First-principles data

[PBE] Cd5S3SeTe (Imm2): D_calc = 5.006 g/cm^3, average nearest-neighbor distance = 2.623 Å, lattice constant a = 4.339 Å, lattice constant b = 4.340 Å, cell parameter along the c axis = 30.47 Å, average Cd-site bond length (4 nearest neighbors) = 2.654 Å
[HSE03] epsilon-InSe: calculated bandgap = 0.89 eV [experiment: band gap = 1.31 eV (4 K, near-band-edge photoluminescence peak)]
[LDA] In3PAs2 (I-4m2) (remark: without LO-TO splitting): highest-frequency Γ mode without LO–TO splitting = 305 cm^-1
[PBE] WS2, free-standing 2D crystal, uniaxial strain of +1% parallel to the shortest primitive vector: frequency of the lowest Γ-point optical mode (negative values denote imaginary frequencies) = 279.2 cm^-1